First-principles data

Formula, Symmetry, Case, Functional, Remark, Cell volume per atom [Å^3/atom], experiment
η2-AlCu, C2/m, -, SevenNet-0 (machine-learned potential), -, 14, volume = 14.03 Å³/atom (diffraction)
ordered MoS₀.₅Se₁.₅, P3m1, +2.4% [0001] uniaxial strain, GFN1-xTB (tight binding), doubtful: it relaxed to a cell whose proportions differ from the given one's by over 8%, 20, -
BaK₂S₂, P3̄m1, -, PET-OMAD-S+D3(BJ) (machine-learned potential), -, 30, -
Ga5P2As3, Imm2, -, PBEsol, -, 22, -
Fe₂CoNi, P6̄m2, -, PET-OMat-S (machine-learned potential), -, 10, -
Li₂NbOsO₆, R3, -, LDA, -, 10, -
perovskite NaMoO₃, -, -, r2SCAN, -, 12, -
InGa2AlO6, R3, -, PBE, -, 10, -
ordered WGe₀.₅Si₁.₅, I4₁md, +2% [001] uniaxial strain, LDA, -, 14, -
ordered Hg₀.₇₅Zn₀.₂₅Se, P3m1, -, PBEsol, -, 27, -
YVCoAu, Amm2, -, PBEsol, -, 18, -
TiNbRu2, P4/mmm, -, AM05, -, 15, -
cubic perovskite CsCdF₃, -, -, PBEsol, -, 18, -
Fe₂SeO₆, P321, -, PBE+U, -, 10, -
CoZnO₂, Cm, under biaxial strain of -3% in the (001) plane, PBEsol, -, 11, -
hexagonal close-packed Ni, -, pressure: 4.5 GPa, SevenNet-l3i5 (machine-learned potential), -, 11, "Ni (Fm-3m) at ambient pressure: volume = 10.94 Å³/atom (293 K, diffraction)"
ordered InSe₀.₅S₀.₅, P6̄m2, -, PBE+D3(BJ), -, 28, -
Zr₃GeO₈, I4̄2m, -, PET-MAD-S 1.6 (machine-learned potential), -, 11, volume = 10.91 Å³/atom (diffraction)
cuprite (Cu₂O), -, under biaxial strain of +1.2% in the (001) plane, PBEsol, -, 13, unstrained Cu2O (Pn-3m): volume = 12.96 Å³/atom (diffraction)
In₃Ga₂AlSb₆, Cm, under biaxial strain of +1.5% in the (001) plane, MACE-MPA-0+D3(BJ) (machine-learned potential), -, 32, -
Ni₃Cu₃Sn₂, Pmm2, under biaxial strain of +3% in the (100) plane, PBEsol, -, 13, -
VMnP, P4/nmm, -, PBE, -, 12, -
brookite TiO2, Pbca, -1.5% biaxial strain in the (001) plane, PBE, -, 11, unstrained TiO2 (Pbca): volume = 10.72 Å³/atom (diffraction)
Zr₂HfO₆, Immm, -, SevenNet-l3i5 (machine-learned potential), -, 11, -
SnTe2, Pa-3, -, rSCAN, -, 37, -
YGa₃N₄, Pm3̄m, -, LDA, -, 11, -
KIn₂CP, P4mm, -, PBEsol, -, 25, -
Ti2V2Si3Ge, Pm, -, PET-OMat-S (machine-learned potential), -, 14, -
ordered Ta₀.₅Nb₀.₅P, Imm2, +1.5% [010] uniaxial strain, PET-MAD-S 1.6 (machine-learned potential), -, 16, -
InGaAl2N4, Pm, +2% biaxial strain in the (001) plane, PET-OMat-S (machine-learned potential), -, 12, -
RhCo2, P-6m2, +1% uniaxial strain along [0001], MACE-MPA-0 (machine-learned potential), -, 12, -
ordered Al₀.₅Ga₀.₅, P4/mmm, pressure: 2 GPa, LDA, -, 16, -